PtSr2SeO6 [I4/m] by PBE => formation energy -1.5 eV per atom
AlGaInN3 [Imm2] by PET-OMAD-S (machine-learned potential) => formation energy -0.7 eV per atom
zirconium(IV) telluride (ZrTe2) [P63/mmc] by PBE+D3(BJ) => volume 29 Å³ per atom
Hf2InCuO6 [P4/mmm] by PBE => formation energy -2.0 eV per atom
Ga3AlN4 [P3m1] by PBEsol => hole mass (harmonic mean over directions) 0.530 m_e
CrMo2WN4 [P3m1] by MACE-MPA-0 (machine-learned potential) (remark: without LO-TO splitting) => highest zone-center phonon frequency 616 cm⁻¹
Fe6ZrGe6 [P6/mmm] by MACE-MPA-0 (machine-learned potential) => volume 14 Å³ per atom [expt.: volume = 13.59 Å³/atom (diffraction)]
wolfram (W) [Im-3m] by PBEsol => bulk modulus 327 GPa [expt.: bulk modulus = 323.2 GPa (298 K, isothermal)]
LuRhCo [Imma], -1.5% biaxial strain in the (001) plane by PBEsol => net magnetic moment 0.2 μB per atom
L10 iron palladium by PBEsol => density of states within about 0.2 eV of the Fermi level 0.632 states/eV per atom, spin polarisation near the Fermi level -57.60 %, shear modulus (Hill average) 90.78 GPa, Young's modulus (Hill average) 236.0 GPa, largest spin moment on one atom 2.869 μB, energy relative to the CuPt type structure -76.02 meV/atom [expt.: ordered moment = 3.01 μB (for Fe, extrapolated from room temperature to 0 K, by neutron diffraction)]
HfWC2 [Pmm2] by PBEsol (remark: doubtful: it includes the strain energy of another functional's geometry) => formation energy -0.1 eV per atom
ordered In0.4Ga0.4Al0.2N [C2221], uniaxial strain ∥ [010]: -1% by AM05 (remark: doubtful) => hole mass (harmonic mean over directions) 0.287 m_e
NbZrSi2 [Pmmm] by LDA => formation energy -0.5 eV per atom
AgRhBaAs2 [I-4m2], under biaxial strain of -3% in the (001) plane by SevenNet-l3i5 (machine-learned potential) => volume 22 Å³ per atom
Y2NBr3 [Ibam] by r²SCAN => hole mass (harmonic mean over directions) 0.666 m_e
Al3GaSc2N6 [P-1] by HSE06 (remark: doubtful: it includes the strain energy of another functional's geometry) => energy relative to the C2/m order with 57% unlike pairs -24.59 meV/atom
V3Pt [Pm-3n], on the lattice of Ti3Pt by PBEsol => net magnetic moment 0.0 μB per atom
novgorodovaite (CaCH2O3Cl), under biaxial strain of -1.5% in the (001) plane by PBEsol => volume 11 Å³ per atom [expt.: unstrained CaCH2O3Cl (C2/m): volume = 11.88 Å³/atom (diffraction)]
Mg3Zn5S8 [Pm], -2% biaxial strain in the (100) plane by PET-OMAD-S (machine-learned potential) => volume 20 Å³ per atom
Ta3HfC4 [C2/m], under biaxial strain of -2% in the (100) plane by PBE => density of states within about 0.2 eV of the Fermi level 0.273 states/eV per atom
CoZnSiO4 [Imma], -1% biaxial strain in the (100) plane by LDA => largest spin moment on one atom 2.560 μB
ordered Sc0.5In0.5N [R-3m], under biaxial strain of -2.4% in the (0001) plane by PET-OMat-S (machine-learned potential) => volume 12 Å³ per atom
L12 Cu3Au, under biaxial strain of +1.6% in the (001) plane by PET-OMat-S (machine-learned potential) => energy relative to the unstrained cell 2.208 meV/atom, mean in-plane stress, positive in tension 1.560 GPa
hexagonal LiO [P63/mmc] by HSE06@PBE => calculated band gap 4.2 eV [expt.: optical gap = 3.0 eV (powder, 295 K, UV/Vis diffuse reflectance)]
ZrSi2O6 [C222], at 6 GPa by LAK (remark: doubtful) => hole mass (harmonic mean over directions) 1.709 m_e
ordered WSe0.5Te1.5 [P3m1] by rVV10 => formation energy -0.1 eV per atom
SnNiO2Cl2, 2D form, +1.5% uniaxial strain along the shortest lattice vector by LDA (remark: doubtful) => work function 4.8 eV
ordered Si0.5Ge0.5 [P63/mmc] by GFN1-xTB (tight binding) => density of states within about 0.2 eV of the Fermi level 0.487 states/eV per atom, mean Fermi velocity 6.343 10⁵ m/s, energy relative to the P3m1 structure 362.8 meV/atom
Nb4TaZrN6 [P3m1], under biaxial strain of -1.5% in the (0001) plane by PBE => density of states within about 0.4 eV of the Fermi level 0.234 states/eV per atom
manganese metatitanate-II, (0001) biaxial strain, ε_∥ = -2.25%, ε_⊥ = 0 by rigid-ion Morse (force field) => energy relative to the unstrained cell 16.30 meV/atom, mean in-plane stress, positive in tension -11.37 GPa
TiSiO4 [Pmma], +2.25% biaxial strain in the (001) plane, other dimensions held by rigid-ion Morse (force field) => energy relative to the unstrained cell 13.67 meV/atom, mean in-plane stress, positive in tension 4.663 GPa
MnScRbF6 [Imma] by r²SCAN => net magnetic moment 0.0 μB per atom